Calculated properties

Crystal	Space group	Case	expt.	Theory	Remark	Result
orthorhombic Hf2TiCrN4	Imma	-	-	HSE06	-	largest atomic spin magnetic moment 2.554 μB
tetragonal Pb2FeMoO6	P4/mmm	-	-	HSE06	doubtful	largest atomic spin magnetic moment 4.177 μB
monoclinic CdMnSe2	Cm	(001) biaxial strain, ε = +0.8%	-	LDA	-	largest atomic spin magnetic moment 4.063 μB
rhombohedral CdLa2MnO6	R3	R3 configuration, 43% heteroatomic pairs	-	HISS	-	largest atomic spin magnetic moment 2.817 μB
ZnV2O4	I41/amd	+3% biaxial strain in the (001) plane	unstrained ZnV2O4 (I41/amd): ordered moment 0.65 μB (for V, 1.8 K, neutron powder diffraction)	HSE06	-	largest atomic spin magnetic moment 1.824 μB
triclinic CuMnO2	P-1	[100] axis strained by +2%, remaining dimensions unchanged	unstrained CuMnO2 (triclinic low-temperature crednerite (C-1 setting), P-1): ordered moment 3.03 μB (for Mn, 4 K, neutron powder diffraction)	HSE06	-	largest atomic spin magnetic moment 3.786 μB; axial stress under uniaxial loading (tensile positive) 5.597 GPa
trigonal Mo2TiS6	P-31m	same cell size and shape as Hf2TiS6	-	HSE06	-	largest atomic spin magnetic moment 0.374 μB
rhombohedral MnZrO3	R3c	(0001) biaxial strain, ε = +1.5%	-	MS2	-	largest atomic spin magnetic moment 4.449 μB
tetragonal CsRb2RhO4	I-4m2	-2% [001] uniaxial strain	-	r2SCAN	-	largest atomic spin magnetic moment 0.930 μB; E(ε) − E(0) 1.061 meV per atom; axial stress under uniaxial loading (tensile positive) -0.678 GPa
rhombohedral Ba4IrO6	R-3c	-	-	HSE06	-	largest atomic spin magnetic moment 0.690 μB
K3NiO2	P42/mnm	-1% biaxial strain in the (110) plane	-	HSE06	-	largest atomic spin magnetic moment 0.932 μB
TlMnF3	Pm-3m	-2% uniaxial strain along [001]	unstrained TlMnF3 (Pm-3m): ordered moment 4.9 μB (for Mn, neutron powder diffraction)	PBEsol	-	largest atomic spin magnetic moment 4.472 μB; magneto-crystalline anisotropy energy per atom (positive values indicate an easy axis) 0.002 meV per atom; volumetric magnetocrystalline anisotropy K_mc (positive for easy axis, negative for easy plane) 0.021 MJ/m³; local orbital moment on the most magnetic species -0.001 μB; E(ε) − E(0) 1.877 meV per atom; axial stress under uniaxial loading (tensile positive) -1.829 GPa
monoclinic C4H8CuN2O4	P2_1/c	-	-	PBEsol+D3(BJ)	-	largest atomic spin magnetic moment 0.549 μB
Mn2CrSiS6	R3	on the lattice of Mn2CrGeS6	-	HISS	-	largest atomic spin magnetic moment 4.439 μB
tetragonal EuCuTeF	P4/nmm	-	-	vdW-DF2	-	largest atomic spin magnetic moment 6.656 μB
rhombohedral ScTi2VO6	R3	-	-	MS0	doubtful	largest atomic spin magnetic moment 2.362 μB
trigonal Na2MnF6	P-31m	-	-	SOGGA11-X	-	largest atomic spin magnetic moment 2.944 μB
trigonal MnNiCl6	P-31m	-	-	HLE16	-	largest atomic spin magnetic moment 3.683 μB
monoclinic MnRhCl6	C2	FM configuration	-	BEEF-vdW	-	largest atomic spin magnetic moment 3.789 μB
monoclinic Ca2MnSbO6	C2/m	+3.6% [001]/[010] shear strain	-	vdW-DF-cx+U	not the ground state	largest atomic spin magnetic moment 3.823 μB
rhombohedral V3PO7	R3m	up-up-down spin configuration	-	LDA+U	-	largest atomic spin magnetic moment 1.446 μB; energy with respect to the calculation started from parallel spins 35.03 meV per V atom
BaCeCo2O6	P4/mmm	-	-	PBEsol	doubtful	largest atomic spin magnetic moment 1.279 μB
TaNbVO6	Cm	spins up-up-down	-	PBEsol	-	largest atomic spin magnetic moment 2.411 μB; energy with respect to the calculation started from parallel spins 5.764 meV per V atom
AgNiI4	C2	-	-	LDA	-	largest atomic spin magnetic moment 1.055 μB
monoclinic MnV5B8	C2	(100) biaxial strain, ε = -1%	-	PBEsol	doubtful	largest atomic spin magnetic moment 0.235 μB
FeRuAu2O8	I-4	-	-	HSE06	-	largest atomic spin magnetic moment 1.984 μB
TiAlTa2O8	I-4	on the lattice of YAlTa2O8	-	r2SCAN	-	largest atomic spin magnetic moment 0.846 μB
trigonal Mn2GeBr6	P-31m	-	-	PBEsol+SOC	-	largest atomic spin magnetic moment 4.397 μB; largest magnitude of the atomic orbital moment μ_L 0.012 μB
Nb2MnTe4	C2/m	spins 120° spiral	-	WC	-	largest atomic spin magnetic moment 3.686 μB; energy difference ΔE with respect to the FM-initialised solution -13.66 meV per Mn atom
rhombohedral MgZnPbMnO6	R3	-	-	B1WC	-	largest atomic spin magnetic moment 2.878 μB
RbFeCl3	Pm-3m	+0.75% uniaxial strain along [001]	unstrained RbFeCl3 (P63/mmc): ordered moment 2 μB (for Fe, 1.6 K, neutron powder diffraction)	HSE06	-	largest atomic spin magnetic moment 3.586 μB
infinite-layer NdNiO2	-	-	-	HSEsol	doubtful	largest atomic spin magnetic moment 2.874 μB